compound; space group; system; theory; remark; result; measured
Cd₃SeTe₂; P3m1, trigonal; -; Stillinger-Weber (force field); -; "arithmetic mean of the Voigt and Reuss shear moduli 22.73 GPa; E_VRH 58.53 GPa; elastic stiffness c11 78.46 GPa; elastic stiffness c12 31.11 GPa; elastic stiffness c13 28.17 GPa; elastic stiffness c33 81.80 GPa"; -
In₂AlSb₃; P3m1, trigonal; -; r2SCAN meta-GGA; -; "arithmetic mean of the Voigt and Reuss shear moduli 25.78 GPa; E_VRH 65.55 GPa; elastic stiffness c11 86.80 GPa; elastic stiffness c12 30.70 GPa; elastic stiffness c13 25.66 GPa"; -
Mg₄PCl₅; P6̄2m, hexagonal; -; DFT (PBE); -; "arithmetic mean of the Voigt and Reuss shear moduli 12.38 GPa; E_VRH 33.05 GPa; elastic stiffness c11 45.74 GPa; elastic stiffness c12 35.38 GPa; elastic stiffness c13 14.15 GPa"; -
Co₂Ir₂GeSi₃; Pm, monoclinic; -; SevenNet-l3i5 (machine-learned potential); -; "arithmetic mean of the Voigt and Reuss shear moduli 58.66 GPa; E_VRH 157.4 GPa"; -
Zr2PtCu; P4/mmm; -; EAM (force field); -; "arithmetic mean of the Voigt and Reuss shear moduli 38.04 GPa; E_VRH 104.1 GPa; elastic stiffness c11 148.9 GPa; elastic stiffness c12 112.6 GPa; elastic stiffness c13 125.7 GPa; elastic stiffness c33 166.8 GPa"; -
Cu₂AlGaO₄; P3̄m1, trigonal; -; SevenNet-l3i5+D3(BJ) (machine-learned potential); -; "arithmetic mean of the Voigt and Reuss shear moduli 64.68 GPa; E_VRH 172.2 GPa; elastic stiffness c11 249.4 GPa; elastic stiffness c12 79.95 GPa; elastic stiffness c13 109.9 GPa; elastic stiffness c33 542.2 GPa"; -
B₅P₂As₂Sb; Imm2, orthorhombic; -; SevenNet-l3i5+D3(BJ) (machine-learned potential); -; "arithmetic mean of the Voigt and Reuss shear moduli 71.73 GPa; E_VRH 183.7 GPa; Hill-averaged Poisson ratio 0.281; H_V (empirical estimate) 10.83 GPa; v_L (polycrystal) 6.995 km/s; polycrystalline transverse sound velocity 3.864 km/s"; -
HfTiB₂; Pmc2₁, orthorhombic; -; PET-MAD-S 1.6 (machine-learned potential); -; "arithmetic mean of the Voigt and Reuss shear moduli 153.1 GPa; E_VRH 349.1 GPa; Hill-averaged Poisson ratio 0.140; v_L (polycrystal) 6.476 km/s; polycrystalline transverse sound velocity 4.189 km/s; Debye characteristic temperature from elastic data 601.1 K"; -
BaAg₄La; F4̄3m, cubic; -; PET-MAD-S 1.6 (machine-learned potential); -; "arithmetic mean of the Voigt and Reuss shear moduli 13.97 GPa; E_VRH 38.33 GPa; elastic stiffness c11 62.69 GPa; elastic stiffness c12 43.46 GPa; elastic stiffness c44 17.94 GPa"; -
BaSrNiSbO₆; F4̄3m, cubic; -; MACE-MPA-0 (machine-learned potential); -; "arithmetic mean of the Voigt and Reuss shear moduli 62.29 GPa; E_VRH 157.9 GPa; elastic stiffness c11 178.4 GPa; elastic stiffness c12 80.77 GPa; elastic stiffness c44 73.31 GPa"; -
magnesium telluride; Fm3̄m, cubic; -; PW91; -; "arithmetic mean of the Voigt and Reuss shear moduli 30.69 GPa; E_VRH 75.04 GPa; elastic stiffness c11 90.62 GPa; polycrystalline transverse sound velocity 2.568 km/s; Debye characteristic temperature from elastic data 281.7 K"; -
KClF₂; R3̄m, rhombohedral; -; DFT (PBEsol); -; "arithmetic mean of the Voigt and Reuss shear moduli 6.98 GPa; E_VRH 19.02 GPa; elastic stiffness c11 25.45 GPa; elastic stiffness c12 18.95 GPa; elastic stiffness c13 18.82 GPa"; -
SrZrI₂; P3̄m1, trigonal; -; SevenNet-l3i5 (machine-learned potential); -; "arithmetic mean of the Voigt and Reuss shear moduli 23.24 GPa; E_VRH 58.96 GPa; elastic stiffness c11 68.95 GPa; elastic stiffness c12 30.79 GPa; elastic stiffness c13 27.40 GPa; elastic stiffness c33 72.49 GPa"; -
Pb4P; I4/mmm; -; PET-MAD-S 1.6 (machine-learned potential); -; "arithmetic mean of the Voigt and Reuss shear moduli 8.41 GPa; E_VRH 23.06 GPa; elastic stiffness c11 60.40 GPa; elastic stiffness c12 22.16 GPa; elastic stiffness c13 19.66 GPa; elastic stiffness c33 33.94 GPa"; -
GaAlNSb; Pmm2, orthorhombic; -; PET-OMAD-S (machine-learned potential); -; "arithmetic mean of the Voigt and Reuss shear moduli 33.42 GPa; E_VRH 87.47 GPa; Hill-averaged Poisson ratio 0.308; v_L (polycrystal) 4.774 km/s; polycrystalline transverse sound velocity 2.512 km/s; Debye characteristic temperature from elastic data 317.8 K"; -
Cd₂AsBr; R3m, rhombohedral; -; PET-OMat-S (machine-learned potential); -; "arithmetic mean of the Voigt and Reuss shear moduli 8.04 GPa; E_VRH 21.32 GPa; elastic stiffness c11 55.85 GPa; elastic stiffness c12 29.73 GPa; elastic stiffness c13 7.98 GPa; elastic stiffness c33 18.75 GPa"; -
WRh; P-6m2; -; SevenNet-0 (machine-learned potential); -; "arithmetic mean of the Voigt and Reuss shear moduli 50.27 GPa; E_VRH 142.9 GPa; elastic stiffness c11 341.9 GPa; elastic stiffness c12 292.4 GPa; elastic stiffness c13 221.6 GPa; elastic stiffness c33 584.3 GPa"; -
MnFe₂CoNi₈; P4/mmm, tetragonal; -; MEAM (force field); -; "arithmetic mean of the Voigt and Reuss shear moduli 86.73 GPa; E_VRH 224.7 GPa; elastic stiffness c11 269.3 GPa; elastic stiffness c12 137.8 GPa; elastic stiffness c13 140.3 GPa; elastic stiffness c33 273.4 GPa"; -
Sn3GeSi2N8; Pm; -; PET-MAD-S 1.6 (machine-learned potential); -; "arithmetic mean of the Voigt and Reuss shear moduli 56.17 GPa; E_VRH 149.5 GPa"; -
YAgSn; P6̄2m, hexagonal; -; PET-OMAD-S (machine-learned potential); -; "arithmetic mean of the Voigt and Reuss shear moduli 39.94 GPa; E_VRH 102.0 GPa; elastic stiffness c11 115.1 GPa; elastic stiffness c12 47.61 GPa; elastic stiffness c13 58.82 GPa; elastic stiffness c33 126.3 GPa"; -
CoCu₂Ti; P4mm, tetragonal; -; PET-OMat-S (machine-learned potential); -; "arithmetic mean of the Voigt and Reuss shear moduli 30.55 GPa; E_VRH 85.75 GPa; elastic stiffness c11 172.1 GPa; elastic stiffness c12 170.9 GPa; elastic stiffness c13 113.3 GPa; elastic stiffness c33 196.0 GPa"; -
TaNbBi₂; Imm2, orthorhombic; -; DFT (PBE); doubtful; "arithmetic mean of the Voigt and Reuss shear moduli 42.44 GPa; E_VRH 113.0 GPa; Hill-averaged Poisson ratio 0.332; v_L (polycrystal) 3.690 km/s; polycrystalline transverse sound velocity 1.852 km/s; Debye characteristic temperature from elastic data 216.8 K"; -
LaSc₂S₄Br; P4/mmm, tetragonal; -; MACE-MPA-0 (machine-learned potential); -; "arithmetic mean of the Voigt and Reuss shear moduli 15.55 GPa; E_VRH 42.53 GPa; elastic stiffness c11 87.00 GPa; elastic stiffness c12 59.57 GPa; elastic stiffness c13 29.89 GPa; elastic stiffness c33 76.78 GPa"; -
wurtzite lithium chloride; -; -; DFT (PBE); -; "arithmetic mean of the Voigt and Reuss shear moduli 9.02 GPa; E_VRH 24.12 GPa; energy relative to the rock-salt phase -25.10 meV/atom; Hill-averaged Poisson ratio 0.336; v_L (polycrystal) 4.663 km/s; polycrystalline transverse sound velocity 2.316 km/s"; "LiCl (Fm-3m): Poisson's ratio 0.245 (298 K); LiCl (NaCl structure, Fm-3m): Young's modulus 47.97 GPa (polycrystal, 298 K, Voigt-Reuss-Hill average of single-crystal constants, from single-crystal elastic constants); LiCl (rock salt, Fm-3m): shear modulus 19.23 GPa (295 K, Hill average of single-crystal constants, ultrasonic pulse), longitudinal speed of sound 5.256 km/s (295 K, Hill average of single-crystal constants, ultrasonic pulse), transverse speed of sound 3.108 km/s (300 K, Hill average of single-crystal constants, ultrasonic pulse)"
WO2; P42/mnm; on the lattice of SnO2; PET-OMAD-S (machine-learned potential); -; "arithmetic mean of the Voigt and Reuss shear moduli 53.88 GPa; E_VRH 146.6 GPa; elastic stiffness c11 226.7 GPa; elastic stiffness c12 172.7 GPa; elastic stiffness c13 156.6 GPa; elastic stiffness c33 177.5 GPa"; -
Si₅C₃Ge₂; R3m, rhombohedral; -; PET-OMAD-S (machine-learned potential); -; "arithmetic mean of the Voigt and Reuss shear moduli 56.28 GPa; E_VRH 146.8 GPa; elastic stiffness c11 174.8 GPa; elastic stiffness c12 64.63 GPa; elastic stiffness c13 108.2 GPa; elastic stiffness c33 266.3 GPa"; -
Na₂CoAlO₄; C2/m, monoclinic; -; PET-MAD-S 1.6 (machine-learned potential); -; "arithmetic mean of the Voigt and Reuss shear moduli 102.2 GPa; E_VRH 246.5 GPa; Hill-averaged Poisson ratio 0.206; v_L (polycrystal) 7.946 km/s; polycrystalline transverse sound velocity 4.836 km/s; Debye characteristic temperature from elastic data 756.3 K"; -
HfNF; F4̄3m, cubic; -; DFT (PBEsol); -; "arithmetic mean of the Voigt and Reuss shear moduli 91.21 GPa; E_VRH 241.2 GPa; elastic stiffness c11 471.2 GPa; elastic stiffness c12 103.5 GPa; elastic stiffness c44 54.69 GPa"; -
MnCoNi₂; Pmmm, orthorhombic; -; SevenNet-l3i5 (machine-learned potential); -; "arithmetic mean of the Voigt and Reuss shear moduli 82.11 GPa; E_VRH 210.6 GPa"; -
InAl₃Sb₂As₂; Amm2, orthorhombic; -; r²SCAN+D3(BJ); -; "arithmetic mean of the Voigt and Reuss shear moduli 34.16 GPa; E_VRH 86.70 GPa; Hill-averaged Poisson ratio 0.269; H_V (empirical estimate) 5.158 GPa; v_L (polycrystal) 4.886 km/s"; -
InB₃As₄; P4̄3m, cubic; -; DFT (PBEsol); doubtful; "arithmetic mean of the Voigt and Reuss shear moduli 57.58 GPa; E_VRH 145.8 GPa; elastic stiffness c11 168.5 GPa; elastic stiffness c12 71.64 GPa; elastic stiffness c44 64.64 GPa; Hill-averaged Poisson ratio 0.266"; -
SnSi3C2Ge2; Cm; -; SevenNet-l3i5 (machine-learned potential); doubtful: it relaxed to a cell whose proportions differ from the given one's by over 8%; "arithmetic mean of the Voigt and Reuss shear moduli 40.75 GPa; E_VRH 107.8 GPa"; -